First-principles data

We ran HISS on CoNi4Cu3 (Cmmm) (on the lattice of CoNi4Ag3) and found that its magnetic moment is 0.8 Bohr magnetons per atom.
When Ca3 Ce1 Pd4 (P4/mmm) is calculated with DFT (PBEsol), the magnetic moment is 0.1 Bohr magnetons per atom.
We ran DFT-LDA on cubic Co$_{2}$Rh (No. 227) and found that its magnetic moment is 1.5 Bohr magnetons per atom.
When Sc3Ag3ReSe8 (R-3m) is calculated with r2SCAN meta-GGA, the magnetic moment is 0.2 Bohr magnetons per atom.
We ran vdW-DF-cx on tetragonal CoIrLu$_{2}$ (No. 123) and found that its magnetic moment is 0.1 Bohr magnetons per atom.
We ran HSE06 hybrid DFT on monoclinic O$_{3}$Sr$_{2}$V (No. 12) and found that its magnetic moment is 0.0 Bohr magnetons per atom.
We ran AM05 on tetragonal Fe$_{2}$InTi (No. 123) (all spins aligned parallel) and found that its magnetic moment is 0.2 Bohr magnetons per atom.
When cubic HfMnPtRh (No. 216) is calculated with DFT-LDA, the magnetic moment is 1.1 Bohr magnetons per atom.
When monoclinic Co$_{2}$Ni$_{3}$Pd$_{2}$ (No. 8) is calculated with HISS, the magnetic moment is 1.1 Bohr magnetons per atom.
When orthorhombic CdMnOS (No. 59) (up-down-up-down spin configuration) is calculated with WC, the magnetic moment is 0.0 Bohr magnetons per atom.
When tetragonal Co$_{5}$Ir (No. 123) (-0.5% (001) biaxial strain) is calculated with DFT (PBEsol), the magnetic moment is 1.3 Bohr magnetons per atom.
We ran DFT (PBEsol) on cubic AlCo$_{8}$Fe$_{4}$Si$_{3}$ (No. 221) and found that its magnetic moment is 1.3 Bohr magnetons per atom.
We ran HSE06 hybrid DFT on tetragonal Cr$_{2}$Si$_{2}$Y (No. 139) (+2% (001) biaxial strain) and found that its magnetic moment is 0.0 Bohr magnetons per atom.
When orthorhombic Cs$_{2}$Li$_{2}$O$_{4}$Rh (No. 71) (+2% (001) biaxial strain) is calculated with HSE06 hybrid DFT, the magnetic moment is 0.1 Bohr magnetons per atom.
We ran HSE06 hybrid DFT on tetragonal Cr2GdGe2 (I4/mmm) (lattice fixed to that of NpCr2Ge2) and found that its magnetic moment is 1.4 Bohr magnetons per atom.
When hexagonal CmCl$_{3}$ (No. 176) ([11-20], [1-100] shear strain component = +1.2%) is calculated with DFT (PBEsol), the magnetic moment is 1.8 Bohr magnetons per atom.
We ran HSE06 hybrid DFT on CrRuIrGa (R3m) (-2% uniaxial strain along [1-100]) and found that its magnetic moment is 0.0 Bohr magnetons per atom.
When hexagonal CeInZn (No. 194) is calculated with HSEsol (remark: doubtful: the run may have ended in a false, metastable or unconverged electronic or spin state), the magnetic moment is 0.5 Bohr magnetons per atom.
We ran r2SCAN meta-GGA on cubic Fe$_{13}$Ge$_{3}$ (No. 221) (under uniaxial strain of +1.5% in the [111] direction) and found that its magnetic moment is 2.0 Bohr magnetons per atom.
When rhombohedral CaCrH$_{6}$ (No. 148) is calculated with r2SCAN+rVV10, the magnetic moment is 0.3 Bohr magnetons per atom.
When hexagonal SeV (No. 194) is calculated with DFT-LDA (remark: not the ground state), the magnetic moment is 1.3 Bohr magnetons per atom.
Measurements on CuFeO2 (delafossite, rhombohedral, R-3m) find a saturation moment per atom of 1.25 μB (powder, in a saturating field, 8 K, pulsed-field magnetization). When hexagonal CuFeO$_{2}$ (No. 194) (all spins aligned parallel) is calculated with HSE06 hybrid DFT, the magnetic moment is 0.2 Bohr magnetons per atom.
When orthorhombic Sc$_{4}$Se$_{3}$Ti (No. 65) is calculated with MVS (remark: not the ground state), the magnetic moment is 0.5 Bohr magnetons per atom.
We ran HSE06 hybrid DFT on Sr2UCoO6 (Fm-3m) and found that its magnetic moment is 0.3 Bohr magnetons per atom.